- silver fluoride (P6_3/mmc): DFT-r2SCAN atomic volume 14 Å3/atom [observed: AgF (Fm-3m): volume = 14.89 Å³/atom (diffraction)]
- gallium antimonate (I4_1md): r2SCAN+rVV10 atomic volume 11 Å3/atom
- W2Ni3As (P6_3/mmc): DFT-r2SCAN atomic volume 12 Å3/atom
- Cs2LiCr3F12 (R-3m): r2SCAN+U atomic volume 15 Å3/atom
- NaAlTe2 (P3_121): HSEsol atomic volume 32 Å3/atom
- LaCo3Si2 (Imma): DFT-r2SCAN atomic volume 14 Å3/atom
- AgTaCl7 (P-1): DFT-r2SCAN atomic volume 29 Å3/atom
- CaRh4P3 (P4/mmm): DFT-r2SCAN atomic volume 15 Å3/atom
- ZrRe3B4 (P6_3/m): DFT-PBE atomic volume 11 Å3/atom
- LiMnAs (P4/nmm): DFT-r2SCAN atomic volume 17 Å3/atom [observed: volume = 18.72 Å³/atom (diffraction)]
- NbMoC2 (R-3m): DFT-r2SCAN atomic volume 11 Å3/atom
- AcIr2 (Fd-3m): DFT-r2SCAN atomic volume 20 Å3/atom
- lutetium phosphate (I4_1/a): DFT-r2SCAN atomic volume 10 Å3/atom [observed: LuPO4 (I41/amd): volume = 11.44 Å³/atom (298 K, diffraction)]
- KGdF4 (P-6): DFT-r2SCAN atomic volume 14 Å3/atom
- sodium cyanate (Pnma): DFT-PBE atomic volume 20 Å3/atom
- Ta3NbB4S2 (P3m1): r2SCAN+rVV10 atomic volume 14 Å3/atom
- iron(II) oxide (I4/m): r2SCAN+U atomic volume 21 Å3/atom [observed: FeO (R-3m): volume = 10.04 Å³/atom (12 K, diffraction)]
- VMo3 (R-3m), no spin: DFT-r2SCAN atomic volume 15 Å3/atom
- InBS3 (R-3c): DFT-r2SCAN atomic volume 20 Å3/atom
- MnTcBr6 (P312): r2SCAN+U+rVV10 atomic volume 29 Å3/atom
- Mo3Si2N6 (P-3m1): DFT-r2SCAN atomic volume 10 Å3/atom
- FeMoO4Cl (P4/nmm): DFT-r2SCAN atomic volume 17 Å3/atom [observed: volume = 16.24 Å³/atom (diffraction)]
- CsLiSc2S4 (R-3m): r2SCAN+rVV10 atomic volume 21 Å3/atom
- Rb2MgI4 (I4/mmm): r2SCAN+rVV10 atomic volume 43 Å3/atom